AgCuCrF$_{6}$ (C2/c, monoclinic), 300 K by r2SCAN+U => phononic part of the thermal conductivity 1.2 W/m·K, isotopically pure κ$_{ph}$ 1.2 W/m·K, lattice thermal conductivity including grain-boundary scattering (100 nm grains) 1.1 W/m·K, lattice thermal diffusivity 0.48 mm²/s, isochoric volumetric heat capacity 2.58 MJ/(m³ K), heat-capacity-weighted anharmonic phonon linewidth as a percentage of frequency 4.9
SrCuScSe$_{2}$S (Cmcm, orthorhombic), 300 K by r2SCAN => lattice thermal conductivity (κ$_{l}$) along [100] 4.3 W/m·K, κ$_{L}$ along b 1.9 W/m·K, lattice thermal conductivity along the c axis 2.8 W/m·K
PrSF (P4/nmm, tetragonal), 300 K by r2SCAN => phononic part of the thermal conductivity 5.5 W/m·K, isotopically pure κ$_{ph}$ 5.5 W/m·K, lattice thermal conductivity including grain-boundary scattering (100 nm grains) 3.9 W/m·K, lattice thermal diffusivity 2.7 mm²/s, isochoric volumetric heat capacity 2.04 MJ/(m³ K), heat-capacity-weighted anharmonic phonon linewidth as a percentage of frequency 2.0
3R-MoTe2 (R3m), at 300 K by r2SCAN+rVV10 => lattice thermal conductivity (κ$_{l}$) along [100] 26 W/m·K, κ$_{L}$ along b 26 W/m·K, lattice thermal conductivity along the c axis 2.0 W/m·K; vs experiment: MoTe2 (P63/mmc): thermal conductivity = 19 W/(m K) (single crystal, in the basal plane, 300 K, beam-offset TDTR), thermal conductivity = 2.5 W/(m K) (single crystal, along c, 300 K, TDTR)
CdZn4O5 (I-4m2), at 300 K by r2SCAN => lattice thermal conductivity (κ$_{l}$) along [100] 18 W/m·K, κ$_{L}$ along b 18 W/m·K, lattice thermal conductivity along the c axis 8.3 W/m·K
Mg$_{2}$ZnS$_{3}$ (Cc, monoclinic), 300 K by r2SCAN => phononic part of the thermal conductivity 13 W/m·K, isotopically pure κ$_{ph}$ 13 W/m·K, lattice thermal conductivity including grain-boundary scattering (100 nm grains) 6.3 W/m·K, lattice thermal diffusivity 7.6 mm²/s, isochoric volumetric heat capacity 1.69 MJ/(m³ K), heat-capacity-weighted anharmonic phonon linewidth as a percentage of frequency 0.87
SrHfTe$_{3}$ (C2/m, monoclinic), 600 K by r2SCAN+rVV10 => phononic part of the thermal conductivity 0.89 W/m·K, isotopically pure κ$_{ph}$ 0.89 W/m·K, lattice thermal conductivity including grain-boundary scattering (100 nm grains) 0.74 W/m·K, lattice thermal diffusivity 0.79 mm²/s, isochoric volumetric heat capacity 1.13 MJ/(m³ K), heat-capacity-weighted anharmonic phonon linewidth as a percentage of frequency 5.1
Ru$_{2}$Si (Pnma, orthorhombic), 600 K by r2SCAN (remark: metallic, and in good metals electrons carry most of the heat; by r2SCAN, their part is 19 W/(m K) at 300 K; the lattice part leaves out scattering by electrons, so may be too high) => lattice thermal conductivity (κ$_{l}$) along [100] 3.3 W/m·K, κ$_{L}$ along b 4.1 W/m·K, lattice thermal conductivity along the c axis 4.5 W/m·K